DFT results

## LaOs₂B₂ (Fddd)
r²SCAN results
bulk elastic modulus: 198 GPa

## Li₆SmRh (P4mm)
r²SCAN results
formation energy per atom: -0.15 eV per atom

## BaSr₂CoO₅ (I4/mcm)
r²SCAN results
calculated lowest direct bandgap: 0.70 eV

## Ni2SiP (P212121)
GGA-PBE results
formation energy per atom: -0.41 eV per atom

## Ca₃Zn₅Ge (C2/m)
r²SCAN results
atomic volume: 20.6 Å^3/atom

## orthorhombic CoTe₂ (Pnnm)
GGA-PBE results
atomic volume: 22.0 Å^3/atom
lab value: volume = 21.60 Å³/atom (diffraction)

## AlPO₄ (C2)
r²SCAN results
density: 2.09 g/cm³
signed distance to the hull of all other phases (positive above): 13 meV per atom
cohesive energy per atom: 5.90 eV per atom
lab value: AlPO4 (berlinite, P3121): density = 2.62 g/cm³ (calculated from X-ray cell)

## Au₇P₁₀I (P6̄2m)
r²SCAN results
atomic volume: 21.0 Å^3/atom
lab value: volume = 20.36 Å³/atom (diffraction)

## CrTiO₄ (Pmn2₁)
r2SCAN+U results
atomic volume: 10.9 Å^3/atom

## Li₂TcO₃ (C2/m)
GGA-PBE results
calculated lowest direct bandgap: 0.44 eV

## GeAs₄Te₇ (P3̄m1)
HSE results
calculated lowest direct bandgap: 0.50 eV

## CaEuAlO₄ (I4mm)
r²SCAN results
calculated lowest direct bandgap: 0.16 eV